| Formula | Symmetry | Case | Functional | Result | lab value |
|---|---|---|---|---|---|
| Ca2 Hg1 Pt2 | Immm | - | r²SCAN | theoretical band gap E$_{g}$ 0.00 eV | - |
| Ag5 Li3 | P4/mmm | - | WC | theoretical band gap E$_{g}$ 0.00 eV | - |
| CS14 | R-3m | at 0.5 GPa | HSE06+D3 | average volume per atom 26.0 Å^3/atom | CS14 (R-3m) at ambient pressure: volume 25.30 Å³/atom (diffraction) |
| TaNiPt | C2/m | - | r²SCAN | average volume per atom 14.8 Å^3/atom | - |